## BaMg2Sb2 in P-3m1
PBEsol results
calculated smallest direct gap: 1.395 eV

## tetragonal ordered Mg0.2Cd0.8Se0.4Te0.6 in I-4m2, -1.5% uniaxial strain along [110]
mBJ results
calculated smallest direct gap: 1.890 eV

## trigonal Cd2HgS2Se in P3m1, +3% shear strain between [0001] and [11-20]
PBEsol results
energy relative to the unstrained cell: 1.001 meV/atom
shear stress: 0.411 GPa

## zinc-blende AlP in F-43m, +2.25% shear strain between [110] and [001]
GFN1-xTB (tight binding) results
remark: without LO-TO splitting
highest zone-center phonon: 376 cm⁻¹
experiment: unstrained AlP (zincblende, F-43m): zone-centre TO phonon 54.5 meV

## rhombohedral HfSiCN in R3m
r2SCAN results
density of states within about 0.2 eV of the Fermi level: 0.243 states/eV per atom
mean Fermi velocity: 6.791 10⁵ m/s

## orthorhombic LiInO in Pmmm, at 9 GPa
WC results
calculated band gap: 0.00 eV

## monoclinic ordered Ta0.5Nb0.5W in Pm
SCAN results
remark: doubtful: it includes the strain energy of another functional's geometry
energy relative to the P2/m order: -5.077 meV/atom

## monoclinic Pd3YN2I2 in Cc
r2SCAN results
remark: doubtful: it includes the strain energy of another functional's geometry
formation energy: -0.26 eV per atom

## orthorhombic Nb2TaN3 in Amm2
MACE-MPA-0 (machine-learned potential) results
formation energy: -1.10 eV per atom

## trigonal ordered SnSe1.5Te0.5 in P3m1
r2SCAN results
density of states within about 0.2 eV of the Fermi level: 0.490 states/eV per atom

## orthorhombic beryllium dibromide in Ibam, -1.2% uniaxial strain along [001]
PBE+D3(BJ) results
longest distance from Be to its first shell of neighbours: 2.186 Å
mean transverse strain: 0.272 %

## CaHfCd6 in P4/mmm
RPBE results
density of states within about 0.2 eV of the Fermi level: 0.574 states/eV per atom

## orthorhombic Sn2Cu3Ni3 in Amm2, -1.2% biaxial strain in the (100) plane
RPBE results
density of states within about 0.2 eV of the Fermi level: 0.558 states/eV per atom

## CrSi2-type tantalum digermanide, -3% biaxial strain in the (10-10) plane
PBE results
density of states within about 0.2 eV of the Fermi level: 0.349 states/eV per atom
energy relative to the unstrained cell: 37.44 meV/atom
mean in-plane stress, positive in tension: -12.62 GPa

## cubic spinel cadmium dichromium tetraoxide, no spin
SCAN results
remark: doubtful: it includes the strain energy of another functional's geometry
energy relative to the ferromagnetic start: 2625 meV per Cr atom

## cubic rubidium aluminate in Fd-3m
PBE results
electron effective mass: 0.39 electron masses

## trigonal ordered CdSnS1.5Te0.5 in P3m1, on the lattice of Cd2Zn2S3Te
PBEsol results
calculated band gap: 0.00 eV

## L12 Pd3Ti
optB88-vdW results
formation energy: -0.65 eV per atom
experiment: Pd3Ti (P63/mmc): formation enthalpy -260 kJ/mol (powder, direct synthesis calorimetry)

## tetragonal CrCu2SiO5 in P4/nmm
PBE+U results
formation energy: -1.88 eV per atom

## Te in Cmmm
r2SCAN results
density of states within about 0.4 eV of the Fermi level: 0.549 states/eV per atom

## tetragonal divanadium pentoxide in I4/mmm
PET-OMAD-S (machine-learned potential) results
volume: 15.2 Å³ per atom
experiment: V2O5 (Pmmn): volume 12.65 Å³/atom (diffraction)

## rhombohedral Sn2CuAu in R-3, -1% biaxial strain in the (0001) plane
PET-MAD-S 1.6 (machine-learned potential) results
volume: 20.6 Å³ per atom

## orthorhombic HgGeSe2 in Pmn2_1, +2.4% biaxial strain in the (001) plane, other dimensions held
SCAN results
remark: doubtful: it relaxed to a cell whose proportions differ from the given one's by over 8%
energy relative to the unstrained cell: 4.394 meV/atom
mean in-plane stress, positive in tension: 1.339 GPa

## SnSSe, sheet, +2.25% uniaxial strain in its plane, at right angles to a shortest lattice vector, other dimensions held
rev-vdW-DF2 results
calculated band gap: 0.68 eV

## rock-salt tantalum(IV) carbide
PBE results
volume: 11.1 Å³ per atom
experiment: volume 11.04 Å³/atom (diffraction)

## Ga4NPAs2 in Amm2
PET-OMat-S (machine-learned potential) results
volume: 19.7 Å³ per atom

## triclinic Na2H6SeSO10 in P1
r2SCAN results
formation energy: -1.28 eV per atom

## monoclinic Ga4InAlP4As2 in Cm, -1% biaxial strain in the (100) plane
HSE06 results
calculated band gap: 2.01 eV

## trigonal ordered Ta0.5Nb0.5N in P-3m1
r2SCAN results
remark: doubtful: it includes the strain energy of another functional's geometry
formation energy: -1.30 eV per atom

## GaAlO3 in R3c, -3% biaxial strain in the (0001) plane
PBE results
hole mass (harmonic mean over directions): 1.403 m_e
energy relative to the unstrained cell: 28.34 meV/atom

## NbReS2Te2 in P-6m2
PBE+D3(BJ) results
volume: 19.8 Å³ per atom

## rhombohedral PtTe in R-3m, +0.5% biaxial strain in the (0001) plane
PBE results
density of states within about 0.2 eV of the Fermi level: 0.487 states/eV per atom
mean Fermi velocity: 7.727 10⁵ m/s